- AgPtRu2 in P3m1, no. 156: r2SCAN density of states within about 0.4 eV of the Fermi level 0.666 states/eV per atom
- GaIn5N6(10-10) surface in P31m, no. 157, 5.2 Å film: r2SCAN surface energy 1.63 J/m2
- ordered W0.5Mo0.5Te2 in Pmn21, no. 31, 2D form, 2 layers: rev-vdW-DF2 density of states within about 0.2 eV of the Fermi level 0.205 states/eV per atom
- niobium diselenide (NbSe2) in P63/mmc, no. 194, 2D form, 2 layers: PBE work function 5.56 eV; vs experimental value: NbSe2 (P63/mmc): work function 5.9 eV